Simulation summary

According to GGA-PBEsol, AsCo2Zn (space group Fm-3m) has a DOS within ~0.2 eV of EF of 0.468 states/eV per atom, a Fermi velocity averaged over the Fermi surface of 4.153 10⁵ m/s, an electron spin polarization in an energy window around EF of 25.60 % and a maximum local spin moment of 0.670 μB.
According to GGA-PBEsol, cadmium metasilicate (CdSiO3) (space group R32) has an atomic volume of 10.2 A^3/atom. When CdSiO3 (P21/c) is measured, the volume is 12.62 Å³/atom (293 K, diffraction).
According to r2SCAN+rVV10, ordered Si1.5Ge0.5C (space group Cm) (remark: doubtful: it includes the strain energy of another functional's geometry) has an enthalpy of formation of 0.15 eV/atom.
According to GGA-PBEsol, L12 scandium trialuminide (space group Pm-3m) has an atomic volume of 16.9 A^3/atom.